Simulation summary

* Ruddlesden-Popper Ba2O4Sn, +1% uniaxial strain along [110]: DFT-r2SCAN a-axis lattice constant 4.176 Å, c 13.27 Å, density 6.564 g/cm3, average nearest-neighbour interatomic distance 2.234 Å, d_min(Sn–first shell) 2.062 Å, longest Sn–neighbour distance in the first coordination sphere 2.088 Å; vs experiment: Ba2O4Sn (I4/mmm): density = 6.4 g/cm³ (nanostructure, experimental, nanocrystalline powder, hydrostatic in toluene); unstrained Ba2O4Sn (I4/mmm): a = 4.13, c = 13.27 Å
* β-BeO: DFT-r2SCAN a-axis lattice constant 4.604 Å, c 2.683 Å, density 2.921 g/cm3, average nearest-neighbour interatomic distance 1.614 Å; vs experiment: a = 4.75, c = 2.74 Å (β), density = 2.69 g/cm³ (rutile, high-temperature form, above about 2050 C)
* rhombohedral ordered In0.6Al0.4As0.6Sb0.4 (space group No. 160), +1.5% biaxial strain in the (10-10) plane: DFT-r2SCAN a-axis lattice constant 4.313 Å, c 54.01 Å, density 4.902 g/cm3, average nearest-neighbour interatomic distance 2.618 Å, d_min(As–first shell) 2.477 Å, longest As–neighbour distance in the first coordination sphere 2.687 Å
* tetragonal Ge3Ru2, at 3 GPa: DFT-HSE06 a-axis lattice constant 5.681 Å, c 9.171 Å, density 9.426 g/cm3, average nearest-neighbour interatomic distance 2.387 Å, d_min(Ge–first shell) 2.362 Å, longest Ge–neighbour distance in the first coordination sphere 2.579 Å; vs experiment: Ge3Ru2 (orthorhombic Ge3Ru2 type, Pbcn) at ambient pressure: density = 9.23 g/cm³ (X-ray density); Ge3Ru2 (tetragonal Ru2Si3 type, P-4c2) at ambient pressure: a = 5.709 Å (x-ray diffraction)
* AgGeTaO5 (space group C2/c): DFT-r2SCAN a-axis lattice constant 6.910 Å, b-axis lattice constant 9.010 Å, c 7.466 Å, density 6.969 g/cm3, average nearest-neighbour interatomic distance 1.881 Å, β angle of the conventional unit cell 115.1 degrees
* cubic IrRhY2 (space group No. 225): DFT-r2SCAN a-axis lattice constant 6.830 Å, density 9.860 g/cm3, average nearest-neighbour interatomic distance 2.957 Å
* rhombohedral La2O6PbSn (space group No. 148): DFT-PBEsol a-axis lattice constant 6.153 Å, c 14.53 Å, density 7.319 g/cm3, average nearest-neighbour interatomic distance 2.179 Å
* cubic BaHgKSb (space group No. 216): DFT-r2SCAN a-axis lattice constant 8.319 Å, density 5.755 g/cm3, average nearest-neighbour interatomic distance 3.602 Å
* cubic AuSbSr2 (space group No. 225): DFT-r2SCAN a-axis lattice constant 7.889 Å, density 6.683 g/cm3, average nearest-neighbour interatomic distance 3.416 Å
* α-O7V2Zn2, -1.5% uniaxial strain along [001]: DFT-r2SCAN a-axis lattice constant 7.476 Å, b-axis lattice constant 8.319 Å, c 9.946 Å, density 3.973 g/cm3, average nearest-neighbour interatomic distance 1.740 Å, d_min(Zn–first shell) 1.939 Å; vs experiment: O7V2Zn2 (C2/c): a = 7.434, b = 8.325, c = 10.095 Å (powder X-ray diffraction, on the paper's own axes)
* BaSr2ZnSi2O8 (space group P-3m1), -0.75% biaxial strain in the (11-20) plane: DFT-r2SCAN a-axis lattice constant 5.484 Å, c 6.977 Å, density 5.104 g/cm3, average nearest-neighbour interatomic distance 1.844 Å, d_min(O–first shell) 1.597 Å, longest O–neighbour distance in the first coordination sphere 1.642 Å
* TiAs (space group P63/mmc), +4.5% uniaxial strain along [11-20]: DFT-r2SCAN a-axis lattice constant 3.657 Å, c 11.86 Å, density 5.785 g/cm3, average nearest-neighbour interatomic distance 2.555 Å, d_min(Ti–first shell) 2.530 Å, longest Ti–neighbour distance in the first coordination sphere 2.669 Å; vs experiment: unstrained TiAs (α, TiAs type, P63/mmc): a = 3.642, c = 12.064 Å (298 K)